DFT results

Compound & Symmetry & System & Functional & Remark & Result & observed \\
\hline
AlGaPBi & No. 9 & - & HSE & - & average bond length from Al to its 2 closest atoms 2.393 Å; average bond length from Ga to its 2 closest atoms 2.402 Å & - \\
ordered Zr$_{1.5}$Ti$_{0.5}$PSe$_2$ & No. 6 & - & r²SCAN & doubtful: it includes the strain energy of another functional's geometry & mixing energy relative to Ti$_2$PSe$_2$ and Zr$_2$PSe$_2$ in the R$\bar{3}$m structure 14.56 meV per atom & - \\
W$_2$RuPt & No. 139 & - & PBEsol+DMFT & - & computed band gap 0.00 eV & - \\
AgBr & No. 136 & - & r²SCAN & - & relative permittivity ε$_r$ (electronic contribution, averaged over directions) 3.845; zero-frequency electronic refractive index (directional average) 1.961 & AgBr (Fm-3m): electronic permittivity = 4.68 (used in low-temperature polaron analysis); AgBr (bromargyrite (halite type), Fm-3m): refractive index = 2.253 (at 589 nm) \\
V$_2$MoRu & No. 123 & - & HSE & without LO-TO splitting & highest Γ-point phonon frequency 307 cm^-1 & - \\
LaB$_2$C$_2$ & No. 127 & - & DFT-LDA & doubtful: it includes the strain energy of another functional's geometry & ΔH$_f$ -0.46 eV atom⁻¹ & - \\
Hf$_2$NbSe$_2$Te$_4$ & No. 156 & +1.5% axial strain along [11$\bar{2}$0] at fixed cross-section & rVV10 & without LO-TO splitting & highest Γ-point phonon frequency 228 cm^-1 & - \\
NaCl-type MgTe & - & (111)-plane biaxial strain: +4.5% & vdW-DF3-opt1 & - & mean atomic volume 27.6 Å^3/atom & unstrained MgTe (P63mc): volume = 32.42 Å³/atom (diffraction) \\
La$_2$AuSi & No. 47 & - & MACE-MPA-0 (machine-learned potential) & doubtful: it relaxed to a cell whose proportions differ from the given one's by over 8%; without LO-TO splitting & highest Γ-point phonon frequency 176 cm^-1 & - \\
In$_3$PAs$_2$ & No. 186 & - & r²SCAN & - & CBM effective mass 0.03 m_e & - \\
chalcopyrite ZnSiAs2 & I-42d & at 6 GPa & HSE & - & computed E$_g$ (direct) 1.673 eV & ZnSiAs2 (chalcopyrite, I-42d) at ambient pressure: smallest direct gap = 2.13 eV (298 K) \\
LaRhAsO & No. 129 & - & GGA-PBEsol & - & B$_0$ 102 GPa & - \\
Ti$_3$Sn & No. 221 & +0.5% strain applied along the [111] axis & HSE & doubtful & Fermi-surface average of v$_F$ 2.222 10⁵ m/s & - \\
Ti$_3$TaGa$_2$N$_2$ & No. 156 & - & MACE-MPA-0 (machine-learned potential) & - & ΔH$_f$ -1.10 eV atom⁻¹ & - \\
Ti$_2$Ge & No. 129 & - & GGA-PBEsol & without LO-TO splitting & highest Γ-point phonon frequency 353 cm^-1 & - \\
wurtzite MnTe & P63mc & - & DFT-LDA & not the ground state & lowest q = 0 optical phonon frequency ν$_{opt}$ (minus sign if imaginary) 36.31 cm^-1 & - \\
Co$_2$GeS$_4$ & No. 121 & lattice parameters set to Mn$_2$GeS$_4$ values & vdW-DF-cx & - & total magnetic moment per atom 0.00 μ_B/atom & - \\
CsMgSb & P4/nmm & - & DFT-LDA & - & lowest q = 0 optical phonon frequency ν$_{opt}$ (minus sign if imaginary) 54.23 cm^-1 & - \\
BSe & No. 166 & (0001)-plane biaxial strain: +1.6% & r2SCAN+D3(BJ) & - & elastic strain energy 7.262 meV per atom; avg. in-plane stress (+ = tension) 4.382 GPa & - \\
Ti$_2$NbAu & No. 123 & - & PET-MAD-S 1.6 (machine-learned potential) & - & B$_0$ 137 GPa & - \\
GaCl$_2$Br & No. 12 & under 4.5 GPa pressure & rVV10 & without LO-TO splitting & highest Γ-point phonon frequency 425 cm^-1 & - \\
KLiI2 & Cmcm & - & r²SCAN & - & computed band gap 4.52 eV & - \\
BaNiCu & P-6m2 & - & GGA-PBEsol & - & C13 33.46 GPa; C33 76.82 GPa; C44 24.04 GPa; orientationally averaged unscreened plasma frequency 3.629 eV; basal-plane Drude plasma energy ħω_p 3.991 eV; intraband plasma frequency ω$_p$ (E ∥ c) 2.767 eV & - \\
Ba$_3$CaAu & No. 221 & - & GGA-PBEsol & - & ΔH$_f$ -0.25 eV atom⁻¹ & - \\
Sb2GeO5 & Cmc21 & - & r²SCAN & - & CBM effective mass 0.80 m_e & - \\
Hg$_2$SiSeS$_3$ & No. 1 & - & GGA-PBEsol & without LO-TO splitting & highest Γ-point phonon frequency 499 cm^-1 & - \\
ordered PbS$_{0.25}$Se$_{0.5}$Te$_{0.25}$ & No. 10 & (001)-plane biaxial strain: -0.8% & vdW-DF-cx & doubtful: the gap is so narrow that the bands may be crossed or inverted & computed band gap 0.10 eV & - \\
Br2ICl & C2/m & +3% biaxial strain in the (001) plane, other dimensions held & HSE06+D3 & - & average nearest-neighbor distance 2.509 Å; shortest Br–X distance (X in the first shell) 2.379 Å; first-shell Br bond distance (max.) 2.716 Å & - \\
RuNi2Ag & R-3m & - & GGA-PBEsol & - & mean atomic volume 12.8 Å^3/atom & - \\
rhombohedral LaAlO3 & R-3c & - & r²SCAN & - & a 5.364 Å; cell length c 13.10 Å; calculated density 6.529 g/cm³; average nearest-neighbor distance 2.025 Å; shortest Al–X distance (X in the first shell) 1.901 Å; first-shell Al bond distance (max.) 1.901 Å & a = 3.79 Å (rhombohedrally distorted perovskite, pseudo-cubic cell), density = 6.532 g/cm³ (perovskite, from unit-cell volume) \\
Ru$_3$Ir$_2$Ag & No. 156 & - & MACE-MPA-0 (machine-learned potential) & - & C44 84.25 GPa; Voigt-Reuss-Hill Poisson ratio ν$_{VRH}$ 0.290; v$_L$ (polycrystal) 5.361 km/s; S-wave velocity of the polycrystalline material 2.916 km/s; θ$_D$ from the mean sound velocity 396.2 K & - \\
NaInI4 & I-4 & - & DFT-LDA & doubtful: it relaxed to a cell whose proportions differ from the given one's by over 8% & mean atomic volume 41.3 Å^3/atom & NaInI4 (P21/c): volume = 42.34 Å³/atom (diffraction) \\